tetragonal KMgP in P4/nmm, No. 129 by PW91 -> bulk modulus K 31 GPa
ZrNbN2 in P4/mmm by rev-vdW-DF2 -> mean density of states in a window of roughly ±0.2 eV centred on EF 0.453 states/eV per atom
cubic K3CrO3 in I-43m, No. 217 by PBE+U -> volume per atom 22 Å3/atom
defect chalcopyrite cadmium gallium selenide by WC -> ΔHf -0.6 eV atom⁻¹
trigonal GeTi3O8 in P312, No. 149, -4.5% uniaxial strain parallel to [0001] by PBEsol -> length of lattice vector a 5.889 Å, cell length c 18.20 Å, density 2.092 g/cm^3, nearest-neighbor distance averaged over all atoms 1.766 Å, minimum first-shell distance around Ge 1.727 Å, distance from germanium to the furthest atom in its first coordination sphere 1.741 Å
IrAs in P63/mmc, on the lattice of CoAs by r2SCAN+rVV10 -> mean density of states in a window of roughly ±0.2 eV centred on EF 0.383 states/eV per atom, average band velocity magnitude at EF 8.919 10⁵ m/s
cubic Pd3Al in Pm-3m, No. 221 by LDA -> ΔHf -0.6 eV atom⁻¹
CoNiSi2 in Pmc21, +1.5% biaxial strain in the (010) plane by GFN1-xTB (tight binding) -> volume per atom 13 Å3/atom
monoclinic zinc metavanadate (ZnV2O6) in C2, No. 5, (001) plane strained biaxially by +1.5% by PBE -> calculated lowest direct bandgap 2.593 eV; vs experiment: unstrained ZnV2O6 (C2/m): smallest direct gap = 2.6 eV (powder, diffuse reflectance)
rhombohedral indium sulfide (In2S3) in R-3m, No. 166 by LDA -> volume per atom 21 Å3/atom; vs experiment: In2S3 (R-3c): volume = 21.83 Å³/atom (diffraction)
In2SeS, two-dimensional crystal, strained +1% along both in-plane axes by PBE+D4 -> calculated E_gap 1.6 eV
Si3GeO8 in Cmmm by WC -> calculated E_gap 3.5 eV
LiNbO3-type magnesium metasilicate, -0.8% uniaxial strain parallel to [1-100] by PBEsol -> mean transverse strain ε_trans 0.205 %
SrBaZr2O6 in Pmm2 by HSE06@PBE -> calculated lowest direct bandgap 5.401 eV
rhombohedral GaBN2 in R3m, No. 160 by LDA -> harmonic average of the effective mass of holes over crystal directions 0.596 m_e, G_VRH 141.8 GPa, VRH-averaged elastic modulus E 358.8 GPa, C11 404.5 GPa, C12 179.3 GPa
NbCoSn half-Heusler by PBEsol (remark: doubtful) -> low-frequency dielectric constant 36